First-principles data

According to SevenNet-l3i5+D3(BJ) (machine-learned potential), Bi2STe2 (R3m) has an average volume per atom of 30.1 A^3/atom. Measurements on Bi2STe2 (R-3m) find a volume of 32.48 Å³/atom (diffraction).
According to PBE+D3, rock-salt CdS has an average volume per atom of 20.4 A^3/atom. Experiment gives CdS (F-43m) a volume of 24.81 Å³/atom (diffraction).
At the MACE-MPA-0 (machine-learned potential) level, MgZn2SeTe2 (Cm) shows an average volume per atom of 29.2 A^3/atom.
According to MACE-MPA-0 (machine-learned potential), C15 Laves phase Rh₂Ba has an average volume per atom of 20.8 A^3/atom.
At the SevenNet-0 (machine-learned potential) level, RhCo intermetallic (P3̄m1, trigonal) shows an average volume per atom of 12.7 A^3/atom.
At the DFT-r2SCAN level, cubic GeS (Fm3̄m, cubic) shows an average volume per atom of 19.5 A^3/atom. Experimentally, GeS (Pnma) has a volume of 20.54 Å³/atom (diffraction).
At the MACE-MPA-0 (machine-learned potential) level, CoTe (cobalt telluride) (P6₃/mmc, hexagonal) shows an average volume per atom of 17.7 A^3/atom.
According to DFT-PBE, Tl₆SeO₆ (R3̄, rhombohedral) has an average volume per atom of 19.4 A^3/atom.